According to r2SCAN+rVV10, the (10-14) surface of Ta3CoY2Ba6O18 (space group No. 148) (nonmagnetic calculation) has a surface formation energy of 1.3 J/m2.
According to HSEsol, Se3S (space group No. 152) has a calculated VBM–CBM gap of 2.1 eV.
At the DFT-r2SCAN level, AuPt2CaB (space group No. 129) shows a lowest principal value of ρe-ph at 300 K from the r2SCAN functional of 15.80 μΩ cm.
According to DFT-r2SCAN, Ba3SrSi8 (space group P-4m2) has an E_f of -0.4 eV/atom.
According to DFT-r2SCAN, LuCa2Se2S (space group No. 164) has a shear modulus of elasticity of 45 GPa and an E-modulus of 110 GPa.
At the DFT-r2SCAN level, Ti9AlMg2N12 (space group No. 10) shows a net magnetization of 0.0 Bohr magnetons per atom.
At the DD-r2SCANH with spin-orbit coupling level, Nowotny–Juza ZnLiP shows a bandgap difference (lowest direct − fundamental, DD-r2SCANH) of 0.69 eV.
At the r2SCAN+rVV10 level, cubic perovskite SrSiO3 shows a net magnetization of 0.0 Bohr magnetons per atom.
At the r2SCAN's bands fitted to HSE06's (with spin-orbit coupling) level, Ga3AgSb2Te2 (space group No. 115) (temperature: 900, bands: hse06, doping: 19) shows a band gap (+) or band overlap (−) of the band structure used, in HSE06 with SOC of 0.36 eV.
According to DFT-r2SCAN, NbMg2LaN4 (space group No. 62) has an E_f of -1.3 eV/atom.
According to DFT-r2SCAN, BiSbS3 (space group No. 11) has a cell volume per atom of 30 Å3/atom.
At the DFT-r2SCAN level, the (112) surface of BiBa2O4 (space group No. 139) shows a surface formation energy of 0.5 J/m2.
According to r2SCAN+rVV10, the (102) surface of Al2Cd2Te5 (space group No. 5) has a surface formation energy of 0.5 J/m2.
At the HSE06, on the structure from r2SCAN level, SiC3 (space group No. 137) shows a high-frequency dielectric constant (HSE06) of 4.23.
According to DFT-PBEsol, full-Heusler Fe2TiGe (space group Fm-3m) has a cell volume per atom of 12 Å3/atom.
At the r2SCAN+rVV10 level, Na6O5PCl (space group No. 216) shows a calculated VBM–CBM gap of 3.0 eV.
According to DFT-r2SCAN, SrBr2O6 (space group No. 4) has an E_f of -0.7 eV/atom.
According to DFT-r2SCAN, BiHgAu3Ca (space group No. 160) has a net magnetization of 0.0 Bohr magnetons per atom.
At the r2SCAN+rVV10 level, the (0001) surface of Bi2Pb2Te3Se2 (space group No. 164) shows an E_vac − E_VBM of 5.6 eV.
At the r2SCAN+rVV10 level, CuCdAl3Sb2Te3 (space group Imm2) shows a cell volume per atom of 29 Å3/atom.
At the r2SCAN+D4 level, Ta2Zr (space group No. 164) shows a volumetric mass density of 12.92 g cm⁻³, an E_compound − E_competing phases of 139 meV per atom and a D(EF) of 1.43 per eV per atom.
At the DFT-r2SCAN level, MgSi (space group No. 11) shows an E_f of 0.0 eV/atom.
At the r2SCAN+U+rVV10, harmonic level, WK2OF6 (space group No. 8) shows a r2SCAN+U frequency of the lowest zone-center optical mode (imaginary reported as negative) of 62 cm⁻¹, a highest Γ-point phonon frequency without LO-TO splitting (r2SCAN+U) of 974 cm⁻¹, a lowest phonon frequency at cell-doubling wave vectors (r2SCAN+U, negative if imaginary) of -13 cm⁻¹, a lowest phonon frequency ω_min in r2SCAN+U (negative if imaginary, otherwise set to 0) of -13 cm⁻¹ and an upper limit of the r²SCAN+U phonon spectrum of 996 cm⁻¹.
At the DFT-r2SCAN level, RbTe2O6 (space group No. 12) shows a cell volume per atom of 15 Å3/atom.
According to r2SCAN+rVV10, ordered In0.25Al0.75Sb (space group No. 215) (temperature: 300) has a largest eigenvalue of κ_lat (r2SCAN, phonon BTE, T = 300 K) of 20.92 W m⁻¹ K⁻¹, a directionally averaged lattice thermal conductivity κl at 300 K for a monoisotopic composition (Peierls–Boltzmann equation, r2SCAN) of 21.18 W m⁻¹ K⁻¹, a four-phonon (4ph) share of scattering among the phonons responsible for heat transport at 300 K from the Peierls–Boltzmann equation in r2SCAN of 15.9 %, a Λ50 at 300 K (phonon BTE, r2SCAN) of 293.0 nm, a κ_lat along the a axis at 300 K from the phonon Boltzmann equation in r2SCAN of 20.92 W m⁻¹ K⁻¹ and a lattice thermal conductivity along the b axis at 300 K (BTE, r2SCAN) of 20.92 W m⁻¹ K⁻¹.
According to r2SCAN+rVV10, SnBiSe2 (space group No. 166) has an E_f of -0.3 eV/atom.
According to r2SCAN+rVV10, As2TeO8 (space group No. 76) has a shear modulus of elasticity of 86 GPa and an E-modulus of 206 GPa.
According to DFT-r2SCAN, OsSn3NaF3 (space group No. 160) has a cell volume per atom of 18 Å3/atom.
According to DD-r2SCANH, hexagonal CrSi2 has a calculated VBM–CBM gap of 0.8 eV. Experimentally, CrSi2 (P6222) has a band gap of 0.35 eV (C40 hexagonal, indirect).
According to DFT-r2SCAN, MoCoN2 (space group No. 194) has a K0 of 279 GPa.
At the DFT-HSE06 level, Li2O2 (space group No. 58) shows a calculated VBM–CBM gap of 5.3 eV. As measured, Li2O2 (P63/mmc) has an optical gap of 3.0 eV (powder, 295 K, UV/Vis diffuse reflectance).
According to DFT-PBEsol, CaN4 (space group No. 62) (wavelength: 532, thickness: 10) has a lowest principal plasma energy of 2.02 eV, a median-to-maximum ratio of the plasma frequencies along the three principal axes of 0.89, a width of the transparency window above the lowest plasmon of 1.65 eV, a reflectance R at λ = 532 nm of 59 %, a plasmonic figure of merit −ε′/ε″ at 532 nm of 1.52 and a CIELAB lightness of 81.